crystal  space group  measured  functional  volume [Å³ per atom]
scandium chromium hafnium sulfide (Sc2CrHfS6)  R3  -  r²SCAN  20.5
magnesium iron iridium boride (Mg2FeIr5B2)  P4/mbm  -  r²SCAN  12.8
potassium platinum telluride (KPt2Te3)  R-3m  -  r2SCAN+rVV10  29.3
NbRuRh2H  P4/mmm  -  r²SCAN  12.0
rhombohedral PbNb2O6  R3m  volume 13.62 Å³/atom (diffraction)  r²SCAN  13.8
Ti-Mn-Cu-Ga compound TiMnCu4Ga2  P4/mmm  -  r²SCAN  13.1
MnP4O11  P-1  volume 12.91 Å³/atom (diffraction)  r2SCAN+U  13.1
strontium rhodium gold germanide (Sr3Rh2Au2Ge4)  Immm  -  r²SCAN  21.9
cesium tantalum oxide (Cs7TaO6)  Ibam  -  r2SCAN+rVV10  27.2
Y6Ru5Zn  Immm  -  r²SCAN  19.9
platinum rhodium selenide (PtRhSe4)  C2/m  -  r2SCAN+rVV10  19.9
NaCu2ThCl8  P-1  -  r2SCAN+rVV10  25.6
CsRb2BP2  C2/c  -  r2SCAN+rVV10  33.2
lithium mercury cadmium fluoride (LiHg2CdF8)  P-1  -  r²SCAN  13.2
La8Ga2Sb  C2/m  -  r²SCAN  31.1
cesium silver barium iodide (Cs2Ag2BaI6)  C2/m  -  r2SCAN+rVV10  47.5
calcium zinc silicide (Ca2Zn5Si3)  P4mm  -  r²SCAN  17.8
potassium strontium uranium oxide (KSr2UO5)  Immm  -  r2SCAN+U  17.9
cesium strontium lead bromide (Cs3Sr2PbBr9)  P-3m1  -  r2SCAN+rVV10  41.2
Hf-Zr-Ti compound Hf2Zr4Ti  C2/m  -  r²SCAN  22.3
Zr4BTe4  C2/m  -  r²SCAN  24.7
C24H20AsI  I-4  volume 11.09 Å³/atom (294 K, diffraction)  r2SCAN+rVV10  10.4
Mg-Fe-Rh-Ga compound MgFeRh4Ga2  P4/mmm  -  r²SCAN  13.6
Sr5Ag4In  P4/mmm  -  r²SCAN  30.4